DFT results

GGA-PBEsol predicts that monoclinic CuVTe2 (space group P21/m, No. 11) (↑↑↓↓) has a mean distance to the nearest neighbour of 2.592 Å.

r2SCAN+rVV10 predicts that trigonal PtHfS3Te (space group P3m1, No. 156) (+4.5% [0001] uniaxial strain, lateral dimensions fixed) has a mean distance to the nearest neighbour of 2.533 Å, a shortest distance from Hf to its first shell of neighbours of 2.548 Å and a longest distance from Hf to its first shell of neighbours of 2.565 Å.

r²SCAN predicts that cubic Cr7Ge (space group Pm-3, No. 200) (biaxially strained by -2% in the (111) plane) (remark: doubtful) has a mean distance to the nearest neighbour of 2.289 Å and a shortest distance from Cr to its first shell of neighbours of 2.222 Å.

HSE gives tetragonal Li2MgSiS4 (space group I-42m, No. 121) (keeping the MgLi2SiSe4 lattice) a mean distance to the nearest neighbour of 2.328 Å and a mean distance from the S site to its 4 nearest neighbours of 2.488 Å.

GGA-PBEsol gives ScTiIr2 (space group P4/mmm) (on the lattice of ScTiNi2) a mean distance to the nearest neighbour of 2.627 Å and a mean distance from the Ir site to its 13 nearest neighbours of 2.789 Å.

r²SCAN predicts that tetragonal Sr2IrO4 (distrontium iridium tetroxide) (space group P4/mmm, No. 123) (-3% equibiaxial strain in (100), other strain components zero) has a mean distance to the nearest neighbour of 2.111 Å, a shortest distance from Ir to its first shell of neighbours of 1.909 Å and a longest distance from Ir to its first shell of neighbours of 1.909 Å.

r²SCAN predicts that cubic perovskite NbBaO3 (+1% equibiaxial strain in (111), other strain components zero) has a mean distance to the nearest neighbour of 2.232 Å, a shortest distance from Nb to its first shell of neighbours of 2.063 Å and a longest distance from Nb to its first shell of neighbours of 2.063 Å.

r²SCAN gives Hg2Mg6S7Se (space group P3m1) (on the lattice of Hg2Cd6S7Se) a mean distance to the nearest neighbour of 2.545 Å and a mean distance from the Mg site to its 4 nearest neighbours of 2.548 Å.

GGA-PBEsol gives rhombohedral Co3Ge2S2 (space group R-3m, No. 166) (+4.5% shear deformation between [0001] and [1-100]) a mean distance to the nearest neighbour of 2.234 Å, a shortest distance from Co to its first shell of neighbours of 2.117 Å and a longest distance from Co to its first shell of neighbours of 2.143 Å.

r²SCAN predicts that tetragonal AlO (aluminium(II) oxide) (space group P41212, No. 92) (keeping the GaO lattice) has a mean distance to the nearest neighbour of 1.804 Å and a mean distance from the Al site to its 3 nearest neighbours of 1.838 Å.

GGA-PBEsol predicts that Mo3Pt3Co2 (space group Pmm2) (+4.5% shear strain between [001] and [100]) has a mean distance to the nearest neighbour of 2.571 Å, a shortest distance from Mo to its first shell of neighbours of 2.465 Å and a longest distance from Mo to its first shell of neighbours of 2.933 Å.

GGA-PBEsol predicts that hexagonal YF3 (yttrium(III) fluoride) (space group P63/mmc, No. 194) (keeping the PuF3 lattice) has a mean distance to the nearest neighbour of 2.312 Å and a mean distance from the Y site to its 11 nearest neighbours of 2.512 Å.

r²SCAN gives monoclinic Co2Zr8N (space group C2/m, No. 12) (+2.4% [010] uniaxial strain, lateral dimensions fixed) a mean distance to the nearest neighbour of 2.457 Å, a shortest distance from Zr to its first shell of neighbours of 2.264 Å and a longest distance from Zr to its first shell of neighbours of 2.619 Å.

HSE predicts that chalcopyrite CGSe (space group I-42d, No. 122) (+1.6% equibiaxial strain in (110), other strain components zero) has a mean distance to the nearest neighbour of 2.449 Å, a shortest distance from Ga to its first shell of neighbours of 2.445 Å and a longest distance from Ga to its first shell of neighbours of 2.453 Å.

r²SCAN predicts that tetragonal ZnSr4 (space group I4/mmm, No. 139) (+2.4% equibiaxial strain in (100), other strain components zero) has a mean distance to the nearest neighbour of 3.684 Å, a shortest distance from Zn to its first shell of neighbours of 3.444 Å and a longest distance from Zn to its first shell of neighbours of 3.444 Å.

HSE predicts that CaInNO (space group Pca21) (on the lattice of CaGaNO) has a mean distance to the nearest neighbour of 2.064 Å and a mean distance from the In site to its 4 nearest neighbours of 2.046 Å.

r²SCAN gives trigonal FeBaSbO6 (space group P312, No. 149) (keeping the BaRuSbO6 lattice) a mean distance to the nearest neighbour of 2.000 Å and a mean distance from the Fe site to its 6 nearest neighbours of 1.891 Å.

r²SCAN predicts that tetragonal ordered Mg0.25Zn0.75Pt (space group I4/mmm, No. 139) (+2.4% equibiaxial strain in (100), other strain components zero) has a mean distance to the nearest neighbour of 2.694 Å, a shortest distance from Zn to its first shell of neighbours of 2.677 Å and a longest distance from Zn to its first shell of neighbours of 2.910 Å.

GGA-PBEsol predicts that tetragonal Ru2NbTi3 (space group P4/mmm, No. 123) (keeping the Ti3NbCo2 lattice) has a mean distance to the nearest neighbour of 2.610 Å and a mean distance from the Ru site to its 13 nearest neighbours of 2.745 Å.

r²SCAN predicts that cubic Laves phase Ni2Hf has a mean distance to the nearest neighbour of 2.567 Å, a lattice constant a of 6.864 Å and a mean distance from the Ni site to its 6 nearest neighbours of 2.427 Å. As measured, it has a = 6.906 Å (diffraction).

HSE gives tetragonal Ag3PS4 (silver orthothiophosphate) (space group I-42m, No. 121) (-3% equibiaxial strain in (001), other strain components zero) a mean distance to the nearest neighbour of 2.213 Å, a shortest distance from P to its first shell of neighbours of 2.033 Å and a longest distance from P to its first shell of neighbours of 2.033 Å.

r²SCAN predicts that orthorhombic PtWGe (space group Pnma, No. 62) (keeping the TiPtGe lattice) has a mean distance to the nearest neighbour of 2.419 Å and a mean distance from the W site to its 15 nearest neighbours of 3.010 Å.

r²SCAN predicts that monoclinic Cd2Ca3Ge4 (space group C2/m, No. 12) (keeping the Ca3In2Ge4 lattice) has a mean distance to the nearest neighbour of 2.822 Å and a mean distance from the Cd site to its 4 nearest neighbours of 2.812 Å.

r²SCAN gives B19 IrW (space group Pmma, No. 51) (+1.12% shear deformation between [001] and [100]) a mean distance to the nearest neighbour of 2.717 Å, a shortest distance from W to its first shell of neighbours of 2.717 Å and a longest distance from W to its first shell of neighbours of 2.804 Å.

r²SCAN predicts that khatyrkite (CuAl2) (+2.4% equibiaxial strain in (100), other strain components zero) has a mean distance to the nearest neighbour of 2.545 Å, a shortest distance from Cu to its first shell of neighbours of 2.464 Å and a longest distance from Cu to its first shell of neighbours of 2.592 Å.

r²SCAN predicts that tetragonal Mo4TiGe3 (space group I4/mmm, No. 139) (keeping the TiRu4Ge3 lattice) has a mean distance to the nearest neighbour of 2.561 Å and a mean distance from the Mo site to its 8 nearest neighbours of 2.612 Å.

GGA-PBEsol predicts that a two-dimensional structure of Ge3S4Se2 (keeping the Sn3S4Se2 lattice) has a mean distance to the nearest neighbour of 2.491 Å, a height between the outermost atoms of 2.938 Å and a mean distance from the Ge site to its 6 nearest neighbours of 2.531 Å.

HSE predicts that tetragonal NiK2H4 (space group I4/mmm, No. 139) (+1.5% shear deformation between [001] and [100]) has a mean distance to the nearest neighbour of 1.890 Å, a shortest distance from Ni to its first shell of neighbours of 1.534 Å and a longest distance from Ni to its first shell of neighbours of 1.534 Å.

r²SCAN gives VWMn4 (space group P-3m1) (on the lattice of NbWMn4) a mean distance to the nearest neighbour of 2.446 Å and a mean distance from the V site to its 16 nearest neighbours of 2.792 Å.

r²SCAN gives monoclinic Al6CuRu2 (space group C2/m, No. 12) (+2.4% [100] uniaxial strain, lateral dimensions fixed) a mean distance to the nearest neighbour of 2.585 Å, a shortest distance from Al to its first shell of neighbours of 2.574 Å and a longest distance from Al to its first shell of neighbours of 3.178 Å.

GGA-PBEsol gives cubic Co (cobalt metal) (space group Fm-3m, No. 225) (-3% [001] uniaxial strain, lateral dimensions fixed) a mean distance to the nearest neighbour of 2.417 Å, a shortest distance from Co to its first shell of neighbours of 2.417 Å and a longest distance from Co to its first shell of neighbours of 2.454 Å.

r²SCAN gives triclinic Sc4CSeS2 (space group P-1, No. 2) (+2.4% equibiaxial strain in (001), other strain components zero) a mean distance to the nearest neighbour of 2.483 Å, a shortest distance from C to its first shell of neighbours of 2.321 Å and a longest distance from C to its first shell of neighbours of 2.441 Å.